{"formula": "tetragonal PtHg2", "sg": "P4/mmm, No. 123", "case": "+1.5% uniaxial strain along [110]", "xc": "r²SCAN", "cell volume per atom [A^3/atom]": 23, "expt.": "unstrained PtHg2 (P4/mmm): volume = 21.33 Å³/atom (diffraction)"}
{"formula": "monoclinic AuGaPAs", "sg": "Pm, No. 6", "xc": "PET-MAD-S 1.6 (machine-learned potential)", "cell volume per atom [A^3/atom]": 22}
{"formula": "trigonal NbMoN2", "sg": "P-3m1, No. 164", "case": "at 5 GPa", "xc": "PET-OMAD-S (machine-learned potential)", "cell volume per atom [A^3/atom]": 10}
{"formula": "MgCo2O3", "sg": "P3m1", "xc": "CHGNet 0.3.0 (machine-learned potential)", "remark": "not the ground state", "cell volume per atom [A^3/atom]": 12}
{"formula": "In2GaAlP4", "sg": "R3m", "case": "at 2 GPa", "xc": "LDA", "cell volume per atom [A^3/atom]": 22}
{"formula": "rock-salt ZrN", "sg": "Fm-3m, No. 225", "case": "+1.5% biaxial strain in the (110) plane", "xc": "GGA-PBEsol", "cell volume per atom [A^3/atom]": 12, "expt.": "unstrained ZrN (Fm-3m): volume = 11.99 Å³/atom (diffraction)"}
{"formula": "tetragonal Li2TiSiO5", "sg": "P4/nmm, No. 129", "case": "+1.5% biaxial strain in the (001) plane", "xc": "r²SCAN", "cell volume per atom [A^3/atom]": 10}
{"formula": "orthorhombic CdHg2Te3", "sg": "C222, No. 21", "xc": "MACE-MPA-0 (machine-learned potential)", "cell volume per atom [A^3/atom]": 37}
{"formula": "rhombohedral La2TiFeO6", "sg": "R-3, No. 148", "xc": "MACE-MPA-0 (machine-learned potential)", "cell volume per atom [A^3/atom]": 13}
{"formula": "trigonal In2GaSbAs2", "sg": "P3m1, No. 156", "case": "-1.6% uniaxial strain along [0001]", "xc": "GGA-PBEsol", "cell volume per atom [A^3/atom]": 28}
{"formula": "tetragonal FePdNi2", "sg": "P4/mmm, No. 123", "xc": "PET-OMat-S (machine-learned potential)", "cell volume per atom [A^3/atom]": 12}
{"formula": "SrGd2Tl2P4", "sg": "Pnnm", "xc": "PBE+U", "cell volume per atom [A^3/atom]": 28}
{"formula": "fcc Ir", "xc": "rev-vdW-DF2", "cell volume per atom [A^3/atom]": 14, "expt.": "volume = 14.15 Å³/atom (diffraction)"}
{"formula": "galena (PbS)", "case": "at 2 GPa", "xc": "LDA", "cell volume per atom [A^3/atom]": 24, "expt.": "PbS (Fm-3m) at ambient pressure: volume = 26.15 Å³/atom (diffraction)"}
{"formula": "2H-WSe2", "case": "-1% biaxial strain in the (0001) plane", "xc": "PBE+D3(BJ)", "cell volume per atom [A^3/atom]": 20, "expt.": "unstrained WSe2 (P63/mmc): volume = 20.15 Å³/atom (diffraction)"}
{"formula": "hexagonal TiCo6Ge6", "sg": "P6/mmm, No. 191", "case": "-1.5% biaxial strain in the (0001) plane", "xc": "MACE-MPA-0 (machine-learned potential)", "cell volume per atom [A^3/atom]": 13}
{"formula": "Al3GaN4", "sg": "P63mc", "xc": "GGA-PBE", "cell volume per atom [A^3/atom]": 11}
{"formula": "InGaSb2", "sg": "P3m1", "xc": "GGA-PBEsol", "cell volume per atom [A^3/atom]": 32}
{"formula": "orthorhombic BaPb", "sg": "Cmcm, No. 63", "case": "-0.8% biaxial strain in the (001) plane", "xc": "GGA-PBEsol", "cell volume per atom [A^3/atom]": 40}
{"formula": "Ca3Pb", "sg": "Pm-3m", "case": "-2% biaxial strain in the (110) plane", "xc": "GGA-PBEsol", "cell volume per atom [A^3/atom]": 30}
{"formula": "trigonal ordered HfS0.5Se1.5", "sg": "P3m1, No. 156", "case": "-1% biaxial strain in the (0001) plane", "xc": "r2SCAN+rVV10", "cell volume per atom [A^3/atom]": 24}
{"formula": "cubic Rb2NaCrF6", "sg": "Fm-3m, No. 225", "xc": "GGA-PBE", "cell volume per atom [A^3/atom]": 16, "expt.": "volume = 14.91 Å³/atom (diffraction)"}
{"formula": "trigonal ordered Mg0.5Zn0.5O", "sg": "P3m1, No. 156", "case": "+1.2% biaxial strain in the (0001) plane", "xc": "GGA-PBE", "cell volume per atom [A^3/atom]": 12}
{"formula": "Si5C3Ge2", "sg": "I-4m2", "case": "+1.2% uniaxial strain along [001]", "xc": "GGA-PBEsol", "cell volume per atom [A^3/atom]": 14}
{"formula": "seifertite (SiO2)", "sg": "Pbcn", "xc": "LDA+U", "cell volume per atom [A^3/atom]": 8, "expt.": "SiO2 (P3221): volume = 12.56 Å³/atom (diffraction)"}
{"formula": "trigonal CuGaS2", "sg": "P3m1, No. 156", "case": "-4.5% biaxial strain in the (0001) plane", "xc": "GGA-PBE", "cell volume per atom [A^3/atom]": 19, "expt.": "unstrained CuGaS2 (I-42d): volume = 18.72 Å³/atom (diffraction)"}
{"formula": "orthorhombic Au4In3Sn", "sg": "Pmm2, No. 25", "case": "-2.4% uniaxial strain along [001]", "xc": "GGA-PBE", "cell volume per atom [A^3/atom]": 22}
{"formula": "Ti2VCN2", "sg": "C2/m", "case": "-1% biaxial strain in the (100) plane", "xc": "LDA", "cell volume per atom [A^3/atom]": 9}
{"formula": "CuRh2O4", "sg": "Fd-3m", "case": "+0.75% uniaxial strain along [110]", "xc": "GGA-PBEsol", "cell volume per atom [A^3/atom]": 11, "expt.": "unstrained CuRh2O4 (I41/amd): volume = 10.76 Å³/atom (295 K, diffraction)"}
{"formula": "tetragonal ordered Mg0.6Zn0.4O", "sg": "I4/mmm, No. 139", "xc": "GGA-PBE", "cell volume per atom [A^3/atom]": 10}
{"formula": "delafossite AgInO2", "sg": "R-3m", "xc": "r2SCAN+D4", "cell volume per atom [A^3/atom]": 15, "expt.": "volume = 14.63 Å³/atom (diffraction)"}
{"formula": "tetragonal Cu4OCl2", "sg": "I4/mmm, No. 139", "xc": "GFN1-xTB (tight binding)", "cell volume per atom [A^3/atom]": 15}